How well do first-principles methods describe K2Li4UO6 (P-3m1)?

### Lattice constant a
| source | value | notes |
|---|---|---|
| HSE | 6.038 Å | calculated |
| expt. | 6.193 Å | diffraction |

### Volume
| source | value | notes |
|---|---|---|
| GGA-PBEsol | 13.48 Å³/atom | calculated |
| HSE | 13.62 Å³/atom | calculated |
| PBEsol+U+D3(BJ) | 12.86 Å³/atom | calculated |
| GAM | 14.37 Å³/atom | calculated |
| the RPA on the volume (on PBEsol's orbitals) | 13.63 Å³/atom | calculated |
| r²SCAN+D3(BJ)-ATM | 13.32 Å³/atom | calculated |
| r²SCAN | 13.57 Å³/atom | calculated |
| MACE-MPA-0 (machine-learned potential) | 14.26 Å³/atom | calculated |
| expt. | 13.64 Å³/atom | diffraction |

### Lattice constant c
| source | value | notes |
|---|---|---|
| HSE | 5.608 Å | calculated |
| expt. | 5.338 Å | diffraction |